Calculated properties

trigonal zirconium carbide Zr2C (P-3m1) by DFT-LDA => volume 16.4 Å³/atom
L12 Cu3Ag (Pm-3m) by r2SCAN-L => volume 13.3 Å³/atom
MAX-phase Ti2GaC, under biaxial strain of +3% in the (11-20) plane by DFT (PBEsol) => volume 14.0 Å³/atom
cubic chromium germanide Cr3Ge (Fm-3m), under biaxial strain of -0.5% in the (111) plane by DFT-LDA (remark: doubtful) => volume 11.3 Å³/atom
chalcopyrite CdGeP2, I-4 ordering by PET-OMAD-S (machine-learned potential) => volume 22.1 Å³/atom; vs measured: CdGeP2 (I-42d): volume 22.15 Å³/atom (diffraction)
HfVSb (I4/mmm), +0.5% biaxial strain in the (110) plane by HSE06 hybrid DFT => volume 19.1 Å³/atom
Y3Ni4Ge4 (Immm) by HSE06 hybrid DFT => volume 16.6 Å³/atom
orthorhombic iron thallium telluride Fe2TlTe3 (Cmcm) by DFT (PBEsol) => volume 25.1 Å³/atom
trigonal aluminum indium phosphide Al7InP8 (P-3m1) by MS-PBEl => volume 16.8 Å³/atom
Chevrel-phase Mo3Te4 by DFT (PBEsol) => volume 24.7 Å³/atom; vs measured: volume 24.94 Å³/atom (293 K, diffraction)
cubic barium aluminum niobium oxide Ba2AlNbO6 (Fm-3m), under biaxial strain of -1% in the (111) plane by DFT (PBEsol) => volume 12.3 Å³/atom
CoPtNi3Al5 (I4mm), -3% biaxial strain in the (001) plane by r2SCAN meta-GGA => volume 12.0 Å³/atom
tetragonal Zr-Ir-Co compound ZrIr2Co (P4/mmm), under biaxial strain of -1.2% in the (100) plane by DFT (PBEsol) => volume 14.2 Å³/atom
hexagonal Nb-Zn compound Nb4Zn3 (P6/mmm) by DFT (PBEsol) => volume 15.7 Å³/atom
monoclinic rubidium strontium tin sulfide Rb2SrSn2S4 (C2/m), under biaxial strain of +1% in the (001) plane by HSE06 hybrid DFT => volume 31.4 Å³/atom
CaSb2O4 (I4/mmm) by DFT (PBEsol) => volume 14.8 Å³/atom